With LDA (VWN), we obtain for NiO (Fm-3m) (remark: not the ground state; doubtful) a density of states within about 0.2 eV of the Fermi level of 0.990 states/eV per atom, a mean Fermi velocity of 4.025 10⁵ m/s and a largest spin moment on one atom of 0.000 μB. Experiment gives it an ordered moment of 1.698 μB (for Ni, 300 K, neutron powder diffraction).
Calculations on Ga3SbN4 (Amm2) (on the lattice of Ga3AlN4) with PBEsol yield a density of states within about 0.2 eV of the Fermi level of 0.255 states/eV per atom.
Calculations on As2 Mo1 Nb1 (Pmm2) (+3% (010) biaxial strain) with PBEsol yield a density of states within about 0.2 eV of the Fermi level of 0.462 states/eV per atom, a mean Fermi velocity of 3.403 10⁵ m/s, an energy relative to the unstrained cell of 21.16 meV/atom and a mean in-plane stress, positive in tension of 6.702 GPa.
With LDA (VWN), we obtain for Ge3 Ni2 Pd2 Si1 (Pm) (-3% (001) biaxial strain) a density of states within about 0.2 eV of the Fermi level of 0.361 states/eV per atom.
Calculations on Ag1 Ga1 O1 S1 (P3m1) (2.5 GPa) with PBEsol yield a density of states within about 0.2 eV of the Fermi level of 0.367 states/eV per atom.
With LDA, we obtain for Ge2 Ir3 Mo3 Si1 (P-6) (using the Mo3Co3Ge2Si cell parameters) a density of states within about 0.2 eV of the Fermi level of 0.765 states/eV per atom.
With WC, we obtain for As2 Ni2 Sr1 (P4/nmm) (using the SrPt2As2 cell parameters) a density of states within about 0.2 eV of the Fermi level of 0.745 states/eV per atom.
With r2SCAN, we obtain for Ir1 Mo4 Nb2 Pt1 (Pm) (uniaxial strain ε = +0.8% along [010]) a density of states within about 0.2 eV of the Fermi level of 1.023 states/eV per atom, an energy relative to the unstrained cell of 1.252 meV/atom and a uniaxial stress, positive in tension of 3.236 GPa.
With PBE, we obtain for Pt3NiGe2Si2 (Pm) a density of states within about 0.2 eV of the Fermi level of 0.296 states/eV per atom.
Calculations on a 2D slab of Hf1 Nb1 S4 (using the HfNbSe4 cell parameters) with WC yield a density of states within about 0.2 eV of the Fermi level of 0.488 states/eV per atom.
With PBE+D3(BJ), we obtain for Mo1 Re1 S2 Te2 (P3m1) (-1% (0001) biaxial strain) a density of states within about 0.2 eV of the Fermi level of 0.411 states/eV per atom, an energy relative to the unstrained cell of 2.414 meV/atom and a mean in-plane stress, positive in tension of -1.813 GPa.
With WC, we obtain for KCuH2O2 (Amm2) (remark: doubtful) a density of states within about 0.2 eV of the Fermi level of 0.096 states/eV per atom.
With PBE, we obtain for Co2 Fe2 Ni3 (I4mm) a density of states within about 0.2 eV of the Fermi level of 1.000 states/eV per atom, a spin polarisation near the Fermi level of -63.16 % and a largest spin moment on one atom of 2.554 μB.
Calculations on Pt2PdNiGe4 (Pm) (at 4.5 GPa) with WC yield a density of states within about 0.2 eV of the Fermi level of 0.288 states/eV per atom.
Calculations on As1 I1 Ta1 (P3m1) with r2SCAN yield a density of states within about 0.2 eV of the Fermi level of 0.653 states/eV per atom and a mean Fermi velocity of 4.218 10⁵ m/s.
Calculations on Br1 Ga1 Sb1 (P-3m1) (using the GaSbI cell parameters) with vdW-DF-C09 yield a density of states within about 0.2 eV of the Fermi level of 0.483 states/eV per atom.
Calculations on cubic delta-Bi2O3 with LDA (remark: doubtful) yield a density of states within about 0.2 eV of the Fermi level of 0.380 states/eV per atom.
Calculations on Nb1 Si4 Zr1 (F222) (2.5 GPa) with RPBE yield a density of states within about 0.2 eV of the Fermi level of 0.223 states/eV per atom.
Calculations on Nb1 S2 Te2 Zr1 (P-6m2) with r2SCAN+rVV10 yield a density of states within about 0.2 eV of the Fermi level of 0.823 states/eV per atom.
With PBE, we obtain for MgLuIn3Tl3 (P-4m2) (+1% biaxial strain in the (001) plane, other dimensions held) a density of states within about 0.2 eV of the Fermi level of 0.535 states/eV per atom, an energy relative to the unstrained cell of 1.539 meV/atom and a mean in-plane stress, positive in tension of 0.811 GPa.
With PBEsol, we obtain for Cu2 Ti1 W1 (P4/mmm) a density of states within about 0.2 eV of the Fermi level of 1.027 states/eV per atom and a mean Fermi velocity of 3.350 10⁵ m/s.
Calculations on Cl2 Mn1 S4 Sc2 (I4/mmm) with PW91 yield a density of states within about 0.2 eV of the Fermi level of 0.547 states/eV per atom and a largest spin moment on one atom of 3.258 μB.
Calculations on As1 Nb2 P1 (Imm2) ((100)-plane biaxial strain: +2%, cell clamped out of plane) with PBE+SOC yield a density of states within about 0.2 eV of the Fermi level of 0.186 states/eV per atom.
Calculations on Nb1 W7 (Im-3m) (using the NbAg7 cell parameters) with LDA (VWN) yield a density of states within about 0.2 eV of the Fermi level of 0.486 states/eV per atom.